Calculated properties

Q: What does PBEsol give for a neutral O interstitial in Ti3Mo2Al2C3 (space group R3m) (40-atom cell)?
A: The density of states within about 0.4 eV of the Fermi level is 0.439 states/eV per atom.

Q: What does PBEsol give for the (001) surface of MoPt6Ni5 (space group Immm) (11.4 Å film)?
A: The magnetic moment is 0.2 μB per atom.

Q: What does HISS give for the (1 0 1) facet of TaNb9 (space group P4/mmm, no. 123) (9.6 Å film) (remark: doubtful: it includes the strain energy of another functional's geometry)?
A: The surface energy is 2.5 J/m².

Task: estimate the r2SCAN+D3(BJ)-ATM result for Pd substituting for P (PdP) (site 4 of 4) in beta-ZnP2 (space group P21/c, no. 14) (3.12% Pd).
Answer: calculated widest gap near the Fermi level 0.466 eV and calculated gap between filled and empty levels 0.000 eV
In experiments on undoped ZnP2 (beta, monoclinic, P21/c), the band gap is 1.6 eV (exciton optical spectroscopy).